Computed values

## rhombohedral MgPb$_{4}$S$_{5}$ (space group R$\bar{3}$m), 2 GPa
HISS results
calculated E$_{gap}$: 0.76 eV

## monoclinic Al$_{2}$S$_{3}$ (space group C2/m), -3% isotropic strain within the (001) plane
DD-RSH-CAM results
calculated E$_{gap}$: 4.05 eV
experimental value: unstrained Al2S3 (α, P61): band gap = 4.1 eV (300 K)

## Cs2LiLuCl6 (space group Fm-3m)
PBEsol results
atomic volume: 27.2 Å3/atom

## trigonal WTiP$_{2}$ (space group P$\bar{3}$m1)
SOGGA results
lowest optical phonon frequency at Γ (imaginary shown as negative): 209.7 cm^-1

## Ag2ZnPbS4 (space group I-4)
HSE06 results
calculated direct band gap: 0.805 eV
harmonic average of the effective mass of holes over crystal directions: 0.315 mₑ

## trigonal InSrNaF$_{6}$ (space group P312), 5 GPa
PBEsol results
remark: without LO-TO splitting
highest-frequency Γ mode without LO–TO splitting: 517 cm^-1

## kagome FeGe
HSE06 results
remark: without LO-TO splitting
highest-frequency Γ mode without LO–TO splitting: 305 cm^-1
experimental value: FeGe (cubic B20, P213): highest zone-centre phonon = 290 cm⁻¹ (single crystal, far-infrared reflectivity)

## Ga2AlP2Sb (space group I-4m2), at 4.5 GPa
r2SCAN results
lowest optical phonon frequency at Γ (imaginary shown as negative): 63.45 cm^-1
average lattice thermal conductivity at 300 K: 25.21 W/m-K
κ$_{L}$ perpendicular to c at 300 K: 29.12 W/m-K
Tr(κ$_{L}$)/3 at 300 K with zero isotopic mass variance: 25.74 W/m-K

## orthorhombic Mo$_{3}$Ti (space group Immm)
RPA@r²SCAN results
enthalpy of formation: -0.10 eV/atom

## cubic CdO2 (space group Pa-3)
TASK results
calculated E$_{gap}$: 2.78 eV

## MgHfIrIn (space group F-43m)
WC results
harmonic average of the effective mass of holes over crystal directions: 0.557 mₑ

## tetragonal ZnCu$_{2}$Cl$_{4}$ (space group I$\bar{4}$2m)
HSE06 results
calculated direct band gap: 3.176 eV